Simulation summary

When TbPtAs (F-43m) is calculated with GGA-PBEsol, the crystal density is 11.16 g/cm³, the nearest-neighbor distance averaged over all atoms is 2.747 angstrom, the lattice parameter along the a axis is 6.343 angstrom and the average As-site bond length (4 nearest neighbors) is 2.747 angstrom.
We ran r²SCAN on Sr8AgN4 (R-3m) and found that its crystal density is 3.804 g/cm³, its nearest-neighbor distance averaged over all atoms is 2.656 angstrom, its lattice parameter along the a axis is 7.726 angstrom, its unit-cell edge length c is 21.91 angstrom and its average Ag-site bond length (6 nearest neighbors) is 3.201 angstrom.
When monoclinic SnCdCu2S3Se (No. 9) is calculated with r²SCAN, the crystal density is 4.995 g/cm³, the nearest-neighbor distance averaged over all atoms is 2.347 angstrom, the lattice parameter along the a axis is 11.16 angstrom, the lattice parameter b is 7.978 angstrom, the unit-cell edge length c is 7.969 angstrom and the conventional unit-cell parameter β is 90.37 deg.
We ran r²SCAN on V2SnO6 (C2/c) and found that its crystal density is 5.159 g/cm³, its nearest-neighbor distance averaged over all atoms is 1.774 angstrom, its lattice parameter along the a axis is 16.24 angstrom, its lattice parameter b is 4.621 angstrom, its unit-cell edge length c is 5.441 angstrom and its conventional unit-cell parameter β is 93.05 deg.
We ran r²SCAN on trigonal PbFeTeO6 (No. 163) and found that its crystal density is 6.696 g/cm³, its nearest-neighbor distance averaged over all atoms is 1.966 angstrom, its lattice parameter along the a axis is 5.081 angstrom and its unit-cell edge length c is 10.80 angstrom.
We ran r²SCAN on hexagonal Lu2MgB6 (No. 191) (33% unlike-species pairs, P6/mmm ordering) and found that its crystal density is 7.599 g/cm³, its nearest-neighbor distance averaged over all atoms is 2.087 angstrom, its lattice parameter along the a axis is 5.518 angstrom and its unit-cell edge length c is 7.279 angstrom.
We ran r²SCAN on tetragonal Zr5Se4 (No. 87) and found that its crystal density is 6.406 g/cm³, its nearest-neighbor distance averaged over all atoms is 2.775 angstrom, its lattice parameter along the a axis is 10.46 angstrom, its unit-cell edge length c is 3.662 angstrom and its mean distance between the Zr site and its first-shell neighbors is 3.122 angstrom.
When Al6AsN5 (Cm) is calculated with r²SCAN, the crystal density is 3.544 g/cm³, the nearest-neighbor distance averaged over all atoms is 1.933 angstrom, the lattice parameter along the a axis is 5.586 angstrom, the lattice parameter b is 9.760 angstrom, the unit-cell edge length c is 5.566 angstrom and the conventional unit-cell parameter β is 108.6 deg.
We ran HSE on triclinic Th2NAsO (No. 1) and found that its crystal density is 9.572 g/cm³, its nearest-neighbor distance averaged over all atoms is 2.497 angstrom, its lattice parameter along the a axis is 8.065 angstrom, its lattice parameter b is 8.068 angstrom and its unit-cell edge length c is 8.079 angstrom.
When orthorhombic PbRbBr3 (No. 62) is calculated with r²SCAN, the crystal density is 4.905 g/cm³, the nearest-neighbor distance averaged over all atoms is 3.089 angstrom, the lattice parameter along the a axis is 9.539 angstrom, the lattice parameter b is 4.589 angstrom, the unit-cell edge length c is 16.47 angstrom and the average Rb-site bond length (9 nearest neighbors) is 3.654 angstrom. In the lab, it shows a = 9.354, b = 4.591, c = 16.372 Å (on the paper's own axes).
When hexagonal In3Sb2Te (No. 194) is calculated with r²SCAN, the crystal density is 6.843 g/cm³, the nearest-neighbor distance averaged over all atoms is 3.047 angstrom, the lattice parameter along the a axis is 4.301 angstrom, the unit-cell edge length c is 21.68 angstrom and the average In-site bond length (6 nearest neighbors) is 3.072 angstrom.
When Hf2TeSeH2Br2 (Pm) is calculated with HSE06+D3, the crystal density is 7.572 g/cm³, the nearest-neighbor distance averaged over all atoms is 2.403 angstrom, the lattice parameter along the a axis is 6.194 angstrom, the lattice parameter b is 3.585 angstrom, the unit-cell edge length c is 7.453 angstrom and the conventional unit-cell parameter β is 106.1 deg.
When YTaBi2O8 (Imm2) is calculated with r²SCAN, the crystal density is 7.987 g/cm³, the nearest-neighbor distance averaged over all atoms is 2.056 angstrom, the lattice parameter along the a axis is 7.033 angstrom, the lattice parameter b is 7.045 angstrom and the unit-cell edge length c is 13.69 angstrom.
We ran r²SCAN on rhombohedral InN (No. 160) and found that its crystal density is 6.832 g/cm³, its nearest-neighbor distance averaged over all atoms is 2.166 angstrom, its lattice parameter along the a axis is 3.543 angstrom, its unit-cell edge length c is 43.20 angstrom and its average In-site bond length (4 nearest neighbors) is 2.166 angstrom. Experiment gives InN (hexagonal, P63mc) a density of 6.88 g/cm³ (298 K).
We ran r2SCAN+rVV10 on monoclinic Hg2PdAg2Cl8 (No. 12) and found that its crystal density is 5.153 g/cm³, its nearest-neighbor distance averaged over all atoms is 2.364 angstrom, its lattice parameter along the a axis is 7.903 angstrom, its lattice parameter b is 7.218 angstrom, its unit-cell edge length c is 11.43 angstrom and its conventional unit-cell parameter β is 95.30 deg.
We ran GGA-PBEsol on Hg8S3O2SeTe2 (Pmm2) and found that its crystal density is 8.370 g/cm³, its nearest-neighbor distance averaged over all atoms is 2.445 angstrom, its lattice parameter along the a axis is 4.121 angstrom, its lattice parameter b is 8.442 angstrom, its unit-cell edge length c is 11.79 angstrom and its mean distance between the Hg site and its first-shell neighbors is 2.491 angstrom.
We ran r²SCAN on orthorhombic Fe2Ba3O5 (No. 71) and found that its crystal density is 6.026 g/cm³, its nearest-neighbor distance averaged over all atoms is 2.209 angstrom, its lattice parameter along the a axis is 3.870 angstrom, its lattice parameter b is 4.049 angstrom, its unit-cell edge length c is 21.23 angstrom and its average Fe-site bond length (4 nearest neighbors) is 2.000 angstrom.
When trigonal ScLuS2 (No. 164) is calculated with GGA-PBEsol, the crystal density is 6.543 g/cm³, the nearest-neighbor distance averaged over all atoms is 2.587 angstrom, the lattice parameter along the a axis is 3.639 angstrom, the unit-cell edge length c is 25.15 angstrom and the average S-site bond length (6 nearest neighbors) is 2.626 angstrom.
When monoclinic WHfSiGe (No. 11) is calculated with r²SCAN, the crystal density is 11.90 g/cm³, the nearest-neighbor distance averaged over all atoms is 2.578 angstrom, the lattice parameter along the a axis is 4.973 angstrom, the lattice parameter b is 4.150 angstrom, the unit-cell edge length c is 6.604 angstrom and the conventional unit-cell parameter β is 108.5 deg.
When monoclinic AlV5 (No. 12) is calculated with r²SCAN, the crystal density is 5.728 g/cm³, the nearest-neighbor distance averaged over all atoms is 2.515 angstrom, the lattice parameter along the a axis is 9.202 angstrom, the lattice parameter b is 3.122 angstrom, the unit-cell edge length c is 5.881 angstrom and the conventional unit-cell parameter β is 104.8 deg.
We ran r²SCAN on monoclinic PtCo2Ti3Si3 (No. 8) and found that its crystal density is 6.768 g/cm³, its nearest-neighbor distance averaged over all atoms is 2.361 angstrom, its lattice parameter along the a axis is 13.09 angstrom, its lattice parameter b is 3.854 angstrom, its unit-cell edge length c is 5.361 angstrom and its conventional unit-cell parameter β is 101.0 deg.
When orthorhombic AlGaBP3 (No. 44) is calculated with r²SCAN, the crystal density is 3.213 g/cm³, the nearest-neighbor distance averaged over all atoms is 2.203 angstrom, the lattice parameter along the a axis is 3.599 angstrom, the lattice parameter b is 3.617 angstrom, the unit-cell edge length c is 15.92 angstrom and the average Ga-site bond length (4 nearest neighbors) is 2.310 angstrom.
When Pt3Al (Pm-3m) (-1.6% biaxial strain in the (110) plane) is calculated with r²SCAN, the crystal density is 17.54 g/cm³, the nearest-neighbor distance averaged over all atoms is 2.707 angstrom, the shortest bond length from Pt to its first coordination sphere is 2.707 angstrom, the longest Pt–X distance (X = first-shell neighbor) is 2.795 angstrom and the strain along the (110) plane normal is 1.599 %. Experimentally, unstrained Pt3Al (phase not stated) has a density of 17.453 g/cm³ (X-ray).
When tetragonal CrNa3O8 (No. 121) is calculated with GGA-PBEsol, the crystal density is 3.013 g/cm³, the nearest-neighbor distance averaged over all atoms is 1.710 angstrom, the lattice parameter along the a axis is 6.067 angstrom, the unit-cell edge length c is 7.455 angstrom and the mean distance between the Na site and its first-shell neighbors is 2.647 angstrom.